Simulation summary

PBEsol gives hexagonal NiFeGe (remark: not the ground state) a cell volume per atom of 12 Å³/atom.
HSEsol gives gadolinium orthoniobate (110) [C2/c, no. 15] (14.4 Å thick layer) a calculated E_gap of 4.9 eV. In experiments on bulk GdNbO4 (monoclinic fergusonite, C2/c), the band gap is 4.93 eV (powder, UV-vis diffuse reflectance).
PBEsol gives MgZr3Co4 [C2/m] an electronic DOS in a window of about ±0.4 eV centered on the Fermi energy of 0.709 states/eV per atom, an electron spin polarization in an energy window around EF of 10.21 % and a largest on-site spin moment of 0.697 Bohr magnetons.
HISS gives Al2Fe3 (100) [Fdd2, no. 43] (8.6 Å thick layer) (remark: doubtful: it includes the strain energy of another functional's geometry) a surface energy γ of 1.7 J/m^2.